Computed values

According to r2SCAN, NaAlSe2 (sodium aluminum selenide) [I4/mcm] has a mean atomic volume of 23.0 Å³ per atom. In the lab, NaAlSe2 (C2/c) shows a volume of 24.88 Å³/atom (diffraction).
According to PET-OMAD-S (machine-learned potential), MgZr3N (magnesium zirconium nitride) [Pm-3m] (remark: without LO-TO splitting) has a highest Γ-point phonon frequency of 543 1/cm.
According to PET-OMat-S (machine-learned potential), HfSiC2 [P63mc] has a Hill-averaged shear modulus GH of 45.70 GPa, a modulus of elasticity (Hill average) of 125.0 GPa, a single-crystal elastic constant C11 of 255.2 GPa, a single-crystal elastic constant C12 of 89.44 GPa, a single-crystal elastic constant C13 of 119.7 GPa and a single-crystal elastic constant C33 of 244.2 GPa.
At the vdW-DF2 level, BeHg4Se5 (beryllium mercury selenide) [I-4] (biaxially strained by +1% in the (001) plane) shows a total energy per atom referenced to zero strain of 0.634 meV atom⁻¹ and an average in-plane stress (tensile positive) of 0.339 GPa.
According to WC, CdZn3S3Se [Pmm2] (remark: without LO-TO splitting) has a highest Γ-point phonon frequency of 335 1/cm.
According to rigid-ion Morse (force field), Ba6GeO8 [Fm-3m] has a Hill-averaged shear modulus GH of 35.76 GPa, a modulus of elasticity (Hill average) of 89.97 GPa, a single-crystal elastic constant C11 of 125.2 GPa, a single-crystal elastic constant C12 of 30.39 GPa, a single-crystal elastic constant C44 of 29.57 GPa and a polycrystalline Poisson's ratio ν (Hill average) of 0.258.
According to r2SCAN, the Mg-Pd-Au-Ga compound Mg3Pd2AuGa3 [P-62m] has a mean atomic volume of 16.8 Å³ per atom.
At the r2SCAN level, ordered Ca3Si0.5Ge0.5O [Imm2] shows a formation enthalpy of -1.69 eV per atom.
At the PBEsol level, the Sr-Au-Al compound Sr2AuAl [R3m] (fixed Sr2PdAl cell) shows a theoretical Eg of 0.00 eV.
According to PBEsol, Cu2HgGeS2Te2 [Fmm2] (-0.8% biaxial strain in the (010) plane) has a mean atomic volume of 23.3 Å³ per atom.
According to MACE-MPA-0 (machine-learned potential), ScAlO3 (scandium aluminum oxide) [R3c] has a formation enthalpy of -3.39 eV per atom.
According to r2SCAN+D3(BJ), GaB2N2P [P3m1] has a crystal density of 3.909 g/cm3, a mean nearest-neighbour distance of 1.795 Å, a lattice parameter a of 2.671 Å, a lattice parameter c of 20.66 Å and an average first-shell bond length around the Ga site of 2.102 Å.